Simulation summary

Experiment gives CaTa2O6 (phase not stated) a band gap of 4.0 eV. According to HSE06, calcium metatantalate (CaTa2O6) (space group P4/mmm, no. 123) has a theoretical E_g of 3.52 eV.
At the SCAN level, Al3PAs2 (space group P3m1) (+1% uniaxial strain along [1-100]) shows a theoretical E_g of 1.66 eV.
According to GW (G₀W₀@HSE06), CsBrF2 (space group Pnnm, no. 58) (+1% (010) biaxial strain) has a theoretical E_g of 8.11 eV.
At the HSE06 level, Rh2YCa (space group Fm-3m, no. 225) shows a theoretical E_g of 0.00 eV.
According to HSE06, MoTiCN (space group P31m, no. 157) (fixed HfMoCN cell) has a theoretical E_g of 0.00 eV.
At the evGW@r2SCAN level, Au2GeS3 (space group Cc, no. 9) shows a theoretical E_g of 0.92 eV.
At the HSE06 level, Nb4Co3Ir (space group I4/mmm) (-4.5% uniaxial strain along [110], other dimensions held) shows a theoretical E_g of 0.00 eV.
According to r2SCAN, Pb3Sn (space group R3m, no. 160) has a theoretical E_g of 0.00 eV.
At the PBE0+SOC level, IrNbSi (space group F-43m, no. 216) (fixed NbIrGe cell) shows a theoretical E_g of 1.83 eV.
At the HSE06 level, Al3ScN4 (space group P3m1, no. 156) (+1% (0001) biaxial strain, out-of-plane dimension fixed) shows a theoretical E_g of 4.25 eV.
Measurements on V2CAl (MAX phase, P63/mmc) find a band gap of 0 eV (a metal, no gap). According to HSE06, V2CAl (space group R-3m, no. 166) has a theoretical E_g of 0.00 eV.
According to TASK, Al2In2PAs3 (space group R3m, no. 160) has a theoretical E_g of 1.96 eV.
As measured, unstrained BaSi2 (phase not stated) has a band gap of 1.3 eV (approximate value). At the HSE06 level, EuGe2-type barium disilicide (-0.75% (11-20) biaxial strain) shows a theoretical E_g of 0.00 eV.
According to PBEsol, PtRh3 (space group Cmmm, no. 65) has a theoretical E_g of 0.00 eV.
At the PBEsol level, TaWGe2 (space group Pm) shows a theoretical E_g of 0.00 eV.
According to HSE06, Fe2LaSiP (space group I4mm, no. 107) has a theoretical E_g of 0.00 eV.
At the HSE06 level, SnCdAg2STe3 (space group Cm, no. 8) shows a theoretical E_g of 0.65 eV.
At the HISS+SOC level, CsNa2Sc3Se6 (space group Cm) shows a theoretical E_g of 2.65 eV.
According to r2SCAN, In2PbBaN2 (space group Imma, no. 74) has a theoretical E_g of 0.00 eV.
At the HSE06 level, Ga3InNAs3 (space group Cm, no. 8) shows a theoretical E_g of 0.00 eV.
According to LDA, CaScZnGa (space group F-43m) has a theoretical E_g of 0.00 eV.
According to HSE06, InScAl3N5 (space group R3m) (+2.4% uniaxial strain along [0001], other dimensions held) has a theoretical E_g of 2.52 eV.
As measured, unstrained BiSI (Pnma) has a band gap of 1.51 eV (powder, diffuse reflectance). According to HSE06+D3, BiSI (space group P21/m) (on the lattice of BiSBr) has a theoretical E_g of 2.06 eV.
According to PBEsol, InCd2KSe4 (space group I-42m, no. 121) has a theoretical E_g of 0.72 eV.
At the HSE06 level, Au8Pd2CaSr (space group Imm2, no. 44) shows a theoretical E_g of 0.00 eV.
In the lab, unstrained SnSe2 (1T layered hexagonal (trigonal), P-3m1) shows a band gap of 1.0 eV (optical absorption). At the revM11 level, 1T-SnSe2 (space group P-3m1) (+3% uniaxial strain along [11-20]) shows a theoretical E_g of 5.04 eV.
At the r2SCAN+SOC level, GaCuHf (space group P-6m2, no. 187) (fixed HfAuGa cell) (remark: doubtful: it relaxed to a cell whose proportions differ from the given one's by over 8%) shows a theoretical E_g of 0.00 eV.
According to GW (G₀W₀@r2SCAN), Al4GaN5 (space group Immm, no. 71) (at 6 gigapascals) has a theoretical E_g of 5.13 eV.
According to PBEsol, K5RbP2 (space group P3m1, no. 156) (+1.5% (0001) biaxial strain, out-of-plane dimension fixed) has a theoretical E_g of 0.17 eV.
Measurements on Ga0.5In0.5As (alloy, F-43m) find a band gap of 0.81 eV. At the r2SCAN0 level, InGaAs2 (space group P3m1) shows a theoretical E_g of 1.23 eV.
In experiments on AgAlS2 (I-42d), the band gap is 3.13 eV (single crystal, room-temperature gap). At the HSE06 level, silver aluminium sulfide (AgAlS2) (space group P3m1, no. 156) shows a theoretical E_g of 2.86 eV.
According to GW (G₀W₀@HSE06), HfSH2 (space group Pmn21, no. 31) has a theoretical E_g of 1.03 eV.